First-principles data

Within HISS, chalcopyrite ZnSnSb₂ (-3% uniaxial deformation along [110]) is found to have a volume of 31 Å³ per atom.
Within GGA-PBEsol, Al₅As₃Bi₂ (space group R3m, #160) is found to have a volume of 26 Å³ per atom.
Mo3RuCN (space group C2) was studied in r²SCAN, where its volume equals 12 Å³ per atom.
LiVTe2 (space group P63/mmc) (-1% biaxial strain in the (0001) plane) was studied in LDA, where its volume equals 20 Å³ per atom.
Within LDA, Na2PbGeSe4 (space group Cm) is found to have a volume of 24 Å³ per atom.
Within SOGGA11, Rb2AuCuSe2 (space group C2/m) is found to have a volume of 43 Å³ per atom.
In₃Ga₂Al₂As₇ (space group I4̄m2, #119) was studied in PET-OMAD-S (machine-learned potential), where its volume equals 25 Å³ per atom.
Within LDA, ScGa4N5 (space group I-4m2) is found to have a volume of 12 Å³ per atom.
Within GGA-PBEsol, LaPbSbO₆ (space group P312, #149) (+1% biaxial strain parallel to (112̄0)) is found to have a volume of 15 Å³ per atom.
NiV₂O₆ (space group C2/m, #12) was studied in GGA-PBEsol, where its volume equals 12 Å³ per atom. Experimentally, NiV2O6 (P-1) has a volume of 10.88 Å³/atom (diffraction).
ordered PbS₀.₅Se₀.₅ (space group C2/m, #12) (-2% biaxial strain parallel to (001)) was studied in PET-OMAD-S (machine-learned potential), where its volume equals 26 Å³ per atom.
Within r²SCAN, Mo3WO6 (space group R3) is found to have a volume of 10 Å³ per atom.
Within SevenNet-l3i5 (machine-learned potential), BaTaNO₂ (space group P4mm, #99) is found to have a volume of 14 Å³ per atom.
Within optB88-vdW, In₂ZrN₂ (space group R3̄m, #166) is found to have a volume of 18 Å³ per atom.
ZrCuGaAl (space group Pmmm) was studied in r²SCAN, where its volume equals 16 Å³ per atom.
Within GGA-PBEsol, ordered Mg₀.₂₅Zn₀.₇₅S (space group Amm2, #38) is found to have a volume of 20 Å³ per atom.
Sc₂IrCu (space group Fm3̄m, #225) (+1.6% biaxial strain parallel to (110)) was studied in r²SCAN, where its volume equals 17 Å³ per atom.
wurtzite BP (space group P63mc) (+1.5% biaxial strain in the (10-10) plane) was studied in GFN1-xTB (tight binding), where its volume equals 12 Å³ per atom. Experiment gives unstrained BP (F-43m) a volume of 11.77 Å³/atom (diffraction).
TiPdCu (space group I4mm) was studied in GGA-PBEsol, where its volume equals 14 Å³ per atom.
ScInBiO₂ (space group I4mm, #107) (-2.4% biaxial strain parallel to (001)) was studied in HSE, where its volume equals 18 Å³ per atom.
Within r²SCAN, Pt₃Tl (space group Pm3̄m, #221) is found to have a volume of 17 Å³ per atom.
Cd₅ZnSe₃STe₂ (space group Cm, #8) was studied in Stillinger-Weber (force field), where its volume equals 28 Å³ per atom.
Within GGA-PBEsol, Be₂PN₃ (space group Cmc2₁, #36) (-0.75% uniaxial deformation along [001]) is found to have a volume of 8 Å³ per atom.
Ni2CuZn5 (space group I4/mmm) was studied in vdW-DF-cx, where its volume equals 12 Å³ per atom.